Simulation summary

- berlinite (AlPO4) in P3_121, trigonal, at a pressure of 15 GPa: DFT (r2SCAN) hole mass (harmonic mean over directions) 3.140 m_e
- SnPb4S3Te2 in I4mm, tetragonal, [110] axis strained uniaxially by +2%: DFT (LDA) lattice constant a 4.343 Å, lattice constant c 30.10 Å, density 7.598 g/cm³, mean distance to the nearest neighbour 2.885 Å, shortest distance from Pb to its first shell of neighbours 2.834 Å, longest distance from Pb to its first shell of neighbours 3.346 Å
- β-Si3N4, at a pressure of 16 GPa: DFT (r2SCAN) calculated band gap 5.21 eV; vs experimental value: Si3N4 (amorphous) at ambient pressure: band gap = 5.0 eV (approximate value)
- In2GaAlP2As2 in Pm, +1.2% biaxial strain in the (010) plane: DFT-PBE (remark: doubtful: the gap is so narrow that the bands may be inverted) hole mass (harmonic mean over directions) 0.086 m_e
- Al12MoNbTi2 in P4/mmm, tetragonal: PET-OMat-S (machine-learned potential) volume 15.7 Å³/atom
- Ag2Au7Sn2Bi in P3m1, on the lattice of Ag2Cu7Sn2Bi: DFT-PBE density of states within about 0.4 eV of the Fermi level 0.193 states/eV per atom
- ZrCaO2S in P4/mmm, tetragonal: DFT (r2SCAN) calculated smallest direct gap 3.064 eV
- InTe in P6_3/mmc, hexagonal: PBE0 calculated smallest direct gap 1.548 eV; vs experimental value: InTe (P63/mmc): band gap = 1.8 eV (film, 2 layers, scanning tunnelling spectroscopy)
- B2NP in Pmm2, orthorhombic: rev-vdW-DF2 energy of formation -0.28 eV/atom
- TaNbN2 in P-6m2, -2.4% biaxial strain in the (0001) plane: DFT-PBEsol volume 10.2 Å³/atom
- GeSi3 in R3m, +1.5% biaxial strain in the (0001) plane, other dimensions held: Tersoff (force field) (remark: without LO-TO splitting) top optical phonon 496 cm-1; vs experimental value: Si0.75Ge0.25 (diamond-type random alloy, Fd-3m): highest zone-centre phonon = 502 cm⁻¹ (film, 300 K, Raman scattering)
- ZrTiO4 in R-3m, rhombohedral: DFT-PBEsol volume 10.0 Å³/atom